{"compound": "Cd4Te2SeS", "space_group": "I-42m", "method": "HSE06+D3", "theoretical minimum direct band gap [eV]": 1.45, "theoretical fundamental gap including spin–orbit effects [eV]": 1.21, "ρ_calc [g/cm³]": 5.72, "energy relative to the most stable decomposition products [meV per atom]": 26}
{"compound": "Cd2SnSiP4", "space_group": "I-4", "method": "HSE06", "theoretical minimum direct band gap [eV]": 1.96}
{"compound": "rock-salt NaF", "space_group": "Fm-3m", "experiment": "band gap 11.0 eV", "method": "HSE06", "theoretical minimum direct band gap [eV]": 8.73}
{"compound": "In3Se2S2", "space_group": "C2/m", "method": "r²SCAN+rVV10", "theoretical minimum direct band gap [eV]": 1.46, "theoretical fundamental gap including spin–orbit effects [eV]": 1.42}
{"compound": "chalcopyrite ZnSnAs2", "space_group": "I-42d", "experiment": "band gap 0.7 eV, density 5.53 g/cm³ (298 K, pycnometry)", "method": "HSEsol", "theoretical minimum direct band gap [eV]": 0.73, "ρ_calc [g/cm³]": 5.60, "energy relative to the most stable decomposition products [meV per atom]": -84}
{"compound": "alpha-NaVO3", "experiment": "band gap 3.1 eV (powder, 295 K, diffuse reflectance)", "method": "HSE06", "theoretical minimum direct band gap [eV]": 4.88}
{"compound": "BaZn2Si2O7", "space_group": "Cmcm", "method": "HSE06", "theoretical minimum direct band gap [eV]": 5.43}
{"compound": "Ga4Sb3As", "space_group": "I-42m", "experiment": "GaAs0.25Sb0.75 (alloy, F-43m): band gap 0.68 eV (polycrystal, 300 K, optical)", "method": "HSE06", "theoretical minimum direct band gap [eV]": 0.88, "theoretical fundamental gap including spin–orbit effects [eV]": 0.66}
{"compound": "Na3SbSe3", "space_group": "P2_13", "method": "HSE06", "theoretical minimum direct band gap [eV]": 2.78, "theoretical fundamental gap including spin–orbit effects [eV]": 2.60}
{"compound": "K2ZrSi3O9", "space_group": "P63/m", "experiment": "density 3.16 g/cm³ (wadeite, calculated from X-ray cell)", "method": "HSE06", "theoretical minimum direct band gap [eV]": 6.79, "theoretical fundamental gap including spin–orbit effects [eV]": 6.59, "ρ_calc [g/cm³]": 3.07, "energy relative to the most stable decomposition products [meV per atom]": -14}
{"compound": "Sc4Zr3O12", "space_group": "P-1", "method": "HSE06", "theoretical minimum direct band gap [eV]": 5.89}
{"compound": "CsGd2Ag3Te5", "space_group": "Cmcm", "method": "HSE06", "theoretical minimum direct band gap [eV]": 1.77}